Computed values

With r2SCAN, we obtain for tetragonal BaLa2ZnSe5 in I4/mcm, tetragonal a calculated Eg of 1.35 eV.

Calculations on tetragonal Ca3Ti2O7 in I4/mmm, tetragonal with MACE-MPA-0 (machine-learned potential) yield a volume per atom of 12.3 A^3/atom.

Calculations on orthorhombic ScCoIr2B2 in Cccm, orthorhombic ((010) in-plane biaxial strain of -1%) with HSE06 yield a volume per atom of 11.8 A^3/atom.

With vdW-DF-C09, we obtain for rhombohedral Pt2Cu3 in R-3m, rhombohedral ((0001) in-plane biaxial strain of -2.4%) a DOS within ~0.2 eV of EF of 0.339 states/eV per atom, an energy difference ΔE with respect to the unstrained lattice of 21.86 meV per atom and an average in-plane stress (tensile positive) of -12.12 GPa.

With PET-OMat-S (machine-learned potential), we obtain for rhombohedral manganese hexafluorozirconate in R-3, rhombohedral (lattice fixed to that of MnVF6) a lowest optical phonon frequency at Γ (imaginary shown as negative) of 103.2 cm^-1.

Calculations on Y3Ru2In in P4/mmm with HSE06 yield a DOS within ~0.2 eV of EF of 0.398 states/eV per atom.

Calculations on tetragonal Sr2PtH4 in I4/mmm, tetragonal ((001) in-plane biaxial strain of +2%) with r2SCAN yield a lowest optical phonon frequency at Γ (imaginary shown as negative) of 78.30 cm^-1.

With MACE-MPA-0 (machine-learned potential), we obtain for tetragonal Rb2CaCl2I2 in I4/mmm, tetragonal a GH of 8.71 GPa, a modulus of elasticity (Hill average) of 22.01 GPa, an elastic constant C11 of 36.30 GPa, an elastic constant C12 of 7.84 GPa, an elastic constant C13 of 6.68 GPa and an elastic constant C33 of 26.44 GPa.

With PBEsol, we obtain for rhombohedral Cu3Sn2Pb in R32, rhombohedral a ΔEf of 0.02 eV atom⁻¹.

Calculations on monoclinic Zr3WSSe7 in Pm, monoclinic with rVV10 yield a calculated Eg of 0.00 eV.

With r2SCAN, we obtain for trigonal In4NSb3 in P3m1, trigonal a crystallographic density Dx of 5.803 g/cm³, a ⟨dNN⟩ of 2.585 Å, an a-axis lattice constant of 4.371 Å, a c-axis length of 14.51 Å and an average distance from the Sb site to its 4 nearest neighbors of 2.787 Å.

In the lab, MgZn3Te4 (alloy, F-43m) shows a band gap of 2.4 eV (UV-vis-NIR transmittance). With HSE06, we obtain for MgZn3Te4 in P3m1 a calculated lowest direct bandgap of 2.263 eV.

With HSE06, we obtain for trigonal SrZrPt2Zn2 in P-3m1, trigonal a bulk modulus K of 80 GPa.

Calculations on CaMgSF2 in P4mm with r2SCAN (remark: without LO-TO splitting) yield a highest Γ-point phonon frequency of 476 cm^-1.

When BaSi2 (orthorhombic, Pnma) is measured, the highest zone-centre phonon is 486 cm⁻¹ (film, Raman microscopy). Calculations on hexagonal barium disilicide in P6/mmm, hexagonal ((11-20) in-plane biaxial strain of -3%) with PBEsol (remark: without LO-TO splitting) yield a highest Γ-point phonon frequency of 434 cm^-1.

With PET-OMat-S (machine-learned potential), we obtain for tetragonal VAu in P4/nmm, tetragonal (remark: without LO-TO splitting) a highest Γ-point phonon frequency of 202 cm^-1.

As measured, BaSe (Fm-3m) has a density of 5.02 g/cm³ (B1) and a = 6.6 Å. Calculations on rock salt barium selenide in Fm-3m, cubic with PBEsol yield a crystallographic density Dx of 5.113 g/cm³, a ⟨dNN⟩ of 3.275 Å, an a-axis lattice constant of 6.550 Å and an average distance from the Ba site to its 6 nearest neighbors of 3.275 Å.

Calculations on rhombohedral Ga7P3Bi2Sb2 in R3m, rhombohedral with PET-OMAD-S (machine-learned potential) yield a bulk modulus K of 54 GPa.

Calculations on SbN2Se2 in C2/m with SCAN+rVV10 yield a volume per atom of 25.1 A^3/atom.

With r2SCAN, we obtain for tetragonal ZrTi2CuN in P4/mmm, tetragonal an a-axis lattice constant of 4.078 Å, a c-axis length of 4.401 Å, a crystallographic density Dx of 6.002 g/cm³, a ⟨dNN⟩ of 2.240 Å and an average distance between Cu and its 12 nearest neighbours of 2.961 Å.

Calculations on cubic AgSnSb in F-43m, cubic with PBEsol+D3 yield a bulk modulus K of 73 GPa.

Measurements on CuCrO2 (R-3m) at ambient pressure find a band gap of 3.2 eV. With r2SCAN, we obtain for orthorhombic cuprous chromite in Cmcm, orthorhombic (external pressure of 3 GPa) a calculated Eg of 1.93 eV.

In experiments on Y2O3 (Ia-3), the static permittivity is 15 (gate dielectric). With PBEsol, we obtain for monoclinic yttrium(III) oxide in C2/m, monoclinic a low-frequency dielectric constant of 21.8.

With r2SCAN, we obtain for PtTe in Cmcm an a-axis lattice constant of 5.390 Å, a unit-cell parameter b of 7.600 Å, a c-axis length of 4.355 Å, a crystallographic density Dx of 12.01 g/cm³ and a ⟨dNN⟩ of 2.641 Å.